Crystal & Symmetry & System & Method & Cell volume per atom [Å^3/atom] & observed \\
\hline
Ba$_{4}$Mg$_{3}$Zn & P4/mmm & +1.2% equibiaxial strain in (001) & GGA-PBEsol & 37 & - \\
RaAgSF & P4/nmm & - & GGA-PBEsol & 21 & - \\
TeS2 & P212121 & - & r2SCAN+D3(BJ) & 28 & - \\
BaMn$_{2}$PSb & I4mm & - & GGA-PBEsol & 20 & - \\
TaNbN$_{2}$ & Pmma & - & PET-OMAD-S (machine-learned potential) & 10 & - \\
GeBi2Te4 & R3m & R3m order with 20% unlike pairs & r2SCAN+rVV10 & 33 & GeBi2Te4 (R-3m): volume = 29.61 Å³/atom (diffraction) \\
Ga6P2BiSb3 & P3m1 & - & vdW-DF-C09 & 27 & - \\
CsKTeSe & P3m1 & under uniaxial strain of -1.2% in the [11$\bar{2}$0] direction & HSE06 & 45 & - \\
C$_{18}$Br$_{6}$ & Fdd2 & - & LDA & 18 & volume = 19.28 Å³/atom (150 K, diffraction) \\
ZrMo2Se2Te4 & P3m1 & - & r2SCAN+rVV10 & 26 & - \\
Ag$_{3}$In$_{4}$ & C2/m & - & SevenNet-0 (machine-learned potential) & 24 & - \\
B$_{7}$NP$_{6}$ & R3m & - & MACE-MPA-0 (machine-learned potential) & 11 & - \\
inverse perovskite Ti$_{3}$InN & - & - & r²SCAN & 15 & - \\
Rb$_{3}$CoH$_{6}$ & Fm$\bar{3}$m & +1.2% equibiaxial strain in (111) & MS2 & 16 & - \\
Pd5SnPb & P4/mmm & - & r²SCAN & 18 & - \\
CdZn$_{3}$S$_{3}$Se & P3m1 & - & WC & 22 & - \\